Computed values

r2SCAN gives ordered In0.5Ga0.5(110) in Pm-3m, No. 221 (7.5 Å thick film) a work function Φ of 4.14 eV.
PET-OMat-S (machine-learned potential) predicts that In2 O7 Si2 in C2/m, No. 12 has a volume of 12.4 Å3/atom. When it is measured, the volume is 11.89 Å³/atom (300 K, diffraction).
BLYP predicts that Fe2CoPd in P4/mmm has a net magnetic moment μ of 1.92 μB per atom.
HSE06@PBE gives beta-Ga2O3(110) in C2/m, No. 12 (6.0 Å thick film) an EA of 4.72 eV. When Ga2O3 (C2/m) is measured, the electron affinity is 4 eV.
PBE+D3 predicts that a 2D sheet of ordered GaTe0.5Se0.5 in P63mc, No. 186 (2-layer) has an average electron effective mass of 0.15 m_0.
MACE-MPA-0 (machine-learned potential) predicts that ordered Ta1.5Nb1.5C2N in Pm, No. 6 has a bulk modulus K of 268 GPa.
PBEsol gives Ag3 Sn2 Zn3 in Pm, No. 6 ((010) biaxial strain ε_∥ = -0.5%, ordered-cell indexing) a cell length a of 5.566 Å, a lattice constant b of 4.316 Å and a lattice constant c of 6.093 Å.
PW91 predicts that C15 HfZn2 in Fd-3m (remark: doubtful) has a density of states within about 0.4 eV of the Fermi energy of 0.911 states/eV per atom.